Experimentally, Al (Fm-3m) has a bulk modulus of 72.2 GPa (fcc, 298 K). When Al (Fm-3m) is calculated with DFT-PBEsol, the B_0 is 82 GPa. Experiment gives unstrained Ti (P63/mmc) a plasma energy of 2.52 eV (Drude fit by eye to infrared optical constants). We ran DFT (r2SCAN) on omega-phase Ti (-0.5% biaxial strain in the (0001) plane) and found that its DOS within ~0.2 eV of E_F is 0.807 states/eV per atom, its average band velocity magnitude at E_F is 2.332 10⁵ m/s, its intraband plasma frequency ω_p (isotropic average) is 2.949 eV, its Drude ħω_p (ab-plane component) is 2.921 eV, its bare c-axis plasma frequency ω_p,c is 3.002 eV and its ρ_0λ averaged over transport directions is 16.61 10⁻¹⁶ Ω m². We ran DFT-PBEsol on B19 MoPt and found that its V/N is 14.9 A^3/atom. We ran DFT-PBEsol on hcp Cd (P63/mmc) (at 4 GPa) and found that its DOS within ~0.2 eV of E_F is 0.245 states/eV per atom and its average band velocity magnitude at E_F is 12.54 10⁵ m/s.